Calculated properties

PET-MAD-S 1.6 (machine-learned potential) run on Al1 In3 N6 Sc2 (space group P3m1) finished: Hill shear modulus = 122.2 GPa, isotropic Young's modulus in the Voigt–Reuss–Hill (VRH) scheme = 305.9 GPa, single-crystal elastic constant C11 = 384.7 GPa, single-crystal elastic constant C12 = 136.3 GPa, single-crystal elastic constant C13 = 96.53 GPa, single-crystal elastic constant C33 = 423.7 GPa
r²SCAN run on Rh1 Ta5 (space group Cmmm), +3% uniaxial strain along [100], other dimensions held finished: energy difference ΔE with respect to the unstrained lattice = 13.79 meV per atom, uniaxial tensile stress (negative in compression) = 8.321 GPa
HSE06@PBE run on H2 K1 O3 P1 S1 (space group Cm), +2% biaxial strain in the (001) plane finished: calculated bandgap = 5.9 eV
r2SCAN+SOC run on C3 Nb1 Ta3 W2 (space group P3m1), P3m1 order with 25% unlike pairs finished: density of states within about 0.4 eV of the Fermi energy = 0.326 states/eV per atom, total energy minus that of the P3m1 configuration in which 0% of pairs are unlike = -17.59 meV per atom
HSE06 run on Cu3 P1 Te4 (space group I-42m) (remark: doubtful: it includes the strain energy of another functional's geometry) finished: formation energy per atom = -0.1 eV/atom
r²SCAN run on Au3 In5 Ni3 Pd1 (space group P3m1) finished: density of states within about 0.4 eV of the Fermi energy = 0.463 states/eV per atom
HSE03+SOC run on C8H9IN2O3 (space group P-1) finished: calculated bandgap = 3.9 eV
r²SCAN run on C1 Sc1 Se1 Y1 (space group P6_3mc) finished: formation energy per atom = -1.4 eV/atom
r²SCAN run on Co1 Ga8 La2 (space group P4/mmm), +2% uniaxial strain along [100], other dimensions held finished: average nearest-neighbor distance = 2.823 angstrom, smallest first-neighbour distance of lanthanum = 3.093 angstrom, maximum first-shell La–neighbour separation r_max = 3.459 angstrom
r2SCAN+D3(BJ) run on C7H7N5O2S (space group P-1), at 3 GPa finished: cell volume per atom = 9 Å^3/atom; vs experiment: C7H7N5O2S (P-1) at ambient pressure: volume 10.99 Å³/atom (296 K, diffraction)
HSE06+D3 run on Ga7AlTeSe7 (space group P3m1), +1% uniaxial strain along [1-100], other dimensions held finished: average nearest-neighbor distance = 2.470 angstrom, smallest first-neighbour distance of tellurium = 2.595 angstrom, maximum first-shell Te–neighbour separation r_max = 2.599 angstrom
HSE06 run on C6 Ta3 Ti2 W1 (space group P-3m1), -0.5% uniaxial strain along [11-20] finished: calculated bandgap = 0.0 eV
SevenNet-0 (machine-learned potential) run on Hf4SiC5 (space group R3m) (remark: doubtful: it includes the strain energy of another functional's geometry) finished: formation energy per atom = 0.1 eV/atom
rev-vdW-DF2 run on Al3B3N4As2 (space group Amm2) finished: formation energy per atom = -0.3 eV/atom
PET-MAD-S 1.6 (machine-learned potential) run on Cs1 Cu1 F6 (space group R-3) finished: B0 = 12 GPa
HSE06 run on MnTeS2 (space group R-3m), +2% biaxial strain in the (0001) plane, other dimensions held finished: density of states within about 0.2 eV of the Fermi energy = 0.431 states/eV per atom, electron spin polarization in an energy window around EF = 50.26 %, highest spin magnetic moment among all atomic sites = 3.879 μ_B